DFT results

Q: What does r2SCAN give for As substituting for P (As(P)) (site 3 of 3) in rhombohedral Al4NP3 (R3m) (1 in 12)?
A: The lattice constant a is 3.697 Å, the lattice constant c is 36.46 Å, the mean distance from the doped site to its 4 nearest neighbours is 2.381 Å and the change in volume per atom is 0.728 %.

Q: What does r2SCAN give for tetragonal Ga4V2Hf (I4/mmm)?
A: The lattice constant a is 6.405 Å, the lattice constant c is 5.148 Å, the density is 8.795 g/cm³, the mean distance to the nearest neighbour is 2.569 Å and the shortest distance between two atoms is 2.523 Å.
In the lab, it shows a = 6.45, c = 5.2 Å (experimental value quoted from Grin et al.).